| crystal | space group | system | theory | remark | result | measured |
|---|---|---|---|---|---|---|
| PtRh₅B₆ | R32 | -0.5% biaxial strain parallel to (0001) | GGA-PBE | doubtful | N(E) within ~0.4 eV of EF 0.238 states/eV per atom | - |
| Sn₂Ge₅S₇ | C2/m | using the Sn₂Ge₅Se₇ cell parameters | GGA-PBEsol | - | average nearest-neighbour interatomic distance 2.607 Å; avg. NN distance at the S site (6 neighbors) 2.845 Å | - |
| InScYN₃ | I4mm | -1% biaxial strain parallel to (100) | MACE-MPA-0 (machine-learned potential) | - | volume 13.0 Å³/atom | - |
| SiGe | P3m1 | +1.6% biaxial strain in the (0001) plane | optB88-vdW | without LO-TO splitting | highest Γ-point phonon frequency 460 cm^-1 | Si0.5Ge0.5 (diamond-type random alloy, Fd-3m): highest zone-centre phonon = 490 cm⁻¹ (film, 300 K, Raman scattering) |
| tungsten triselenide (WSe₃) | Cmcm | - | PET-OMAD-S (machine-learned potential) | - | volume 29.5 Å³/atom | - |
| MnMg₄N₄ | P4̄3m | - | PET-OMat-S (machine-learned potential) | - | enthalpy of formation -0.14 eV per atom | - |
| Al₂BiLaO₆ | P4/nbm | - | RPBE | doubtful: it includes the strain energy of another functional's geometry | ΔE relative to the I4̄2m configuration 3.859 meV atom⁻¹ | - |
| Mn₃Cu₂Li₄F₁₈ | C2 | - | PBE+U | - | enthalpy of formation -2.65 eV per atom | - |
| Ga₂InN₃ | P3m1 | +4.5% shear, axes [112̄0] and [0001] | GGA-PBEsol | doubtful: the gap is so narrow that the bands may be inverted | reciprocal of the direction-averaged inverse hole effective mass 0.281 m_e | - |
| HfZrCrN3 | P3m1 | - | RPBE | - | volume 11.1 Å³/atom | - |
| Hg₂Sr | P6/mmm | - | GGA-PBEsol | doubtful | ⟨vF⟩ 5.317 10⁵ m/s | - |
| CoZrSi₄ | Amm2 | using the ZrPtSi₄ cell parameters | GGA-PBEsol | - | average nearest-neighbour interatomic distance 2.518 Å; avg. NN distance at the Co site (10 neighbors) 2.580 Å | - |